Y2Zn3Al (Cm, #8) / r2SCAN+SOC / computed band gap 0.00 eV
WNi2 (Immm, #71) / hybrid DFT (HSE06) / computed band gap 0.00 eV
CdSnSiO5 (C2/c, #15) / hybrid DFT (HSE06) / computed band gap 4.20 eV
BeMn4Se2Te3 (Cm, #8), on the lattice of BeCd4Se2Te3 / hybrid DFT (HSE06) / computed band gap 1.62 eV
Ti2In (Cmcm, #63), -2.25% biaxial strain in the (001) plane / DFT (LDA) / computed band gap 0.00 eV
NaScGeBr3Cl3 (P1, #1) / hybrid DFT (HSE06) / computed band gap 3.92 eV
ZrSc7Sb4 (I-42m, #121) / hybrid DFT (HSE06) / computed band gap 0.00 eV
Sc2ZrIn (Pmmm) / MS-B86bl / computed band gap 0.00 eV
ZrNb2Si2C5 (R3m, #160) / r2SCAN+SOC / computed band gap 0.00 eV
3R-NbSe2, +1% biaxial strain in the (0001) plane / HSE12s / computed band gap 0.00 eV; vs expt.: unstrained NbSe2 (P63/mmc): band gap 0 eV (a metal, no gap)
ordered Mg0.5Hg0.5S (R3m, #160), at 4 GPa / PBEsol0 / computed band gap 2.43 eV
Rh4Bi4Se3S (R3), +1.6% uniaxial strain along [11-20], other dimensions held / GW (G₀W₀@PBEsol) / computed band gap 0.58 eV
Ti2NbAlC2 (P63mc) / hybrid DFT (HSE06) / computed band gap 0.00 eV
MgHg3RhNi (C2/m, #12) / r2SCAN+rVV10 / computed band gap 0.00 eV
InAlN2 (P3m1), -1.5% uniaxial strain along [0001] / rev-vdW-DF2 / computed band gap 0.78 eV; vs expt.: Al0.5In0.5N (alloy, wurtzite, P63mc): optical gap 2.56 eV (film, sputtered on sapphire, degenerate n-type 10^20-10^21 cm-3, Burstein-Moss shifted)
RbMgAuS2 (Cmme) / DFT (r2SCAN) / computed band gap 2.62 eV
SrRu2O6 (P-31m, #162) / revTPSS / computed band gap 0.00 eV; vs expt.: band gap 0.4 eV (single crystal, 10 K, Ru L3 RIXS)
Al7As2Sb5 (R3m, #160), -1% uniaxial strain along [11-20] / SCAN / computed band gap 0.65 eV
CGe2Si5 (Pmm2, #25) / MVS / computed band gap 0.00 eV
VTa2W3 (P4/mmm) / OFR2 / computed band gap 0.00 eV
Au2AsPS8 (C2, #5) / r2SCAN+D3(BJ) / computed band gap 0.88 eV
HgGa4P4Se (R3m, #160) / DFT-PBEsol / computed band gap 0.75 eV
YCuNiB2C (I-4m2, #119) / N12 / computed band gap 0.00 eV
Mg2ZnCd3S2Se4 (P1, #1) / r2SCAN+SOC / computed band gap 1.99 eV
RbAg2H2F (I4/mmm, #139), on the lattice of RbK2H2F / optB88-vdW / computed band gap 1.55 eV
ordered Mg0.125Cd0.875Te (P3m1, #156) / PBEsol+D3 / computed band gap 0.79 eV
chalcopyrite ZnGeSb2, -3% biaxial strain in the (001) plane / revPBE0 / computed band gap 1.06 eV
CaCuGaAl2 (I4mm, #107) / hybrid DFT (HSE06) / computed band gap 0.00 eV
BaAlAu2Ga (I-4m2, #119), on the lattice of BaMgAu2Ga / HSE12 / computed band gap 0.00 eV
B1 BaO, at 0.5 GPa / TASK / computed band gap 3.31 eV; vs expt.: BaO (Fm-3m) at ambient pressure: band gap 4.2 eV (single crystal)
TaMo3Au2 (Amm2, #38) / hybrid DFT (HSE06) / computed band gap 0.00 eV
RhNiAl2 (P4/mmm, #123) / hybrid DFT (HSE06) / computed band gap 0.00 eV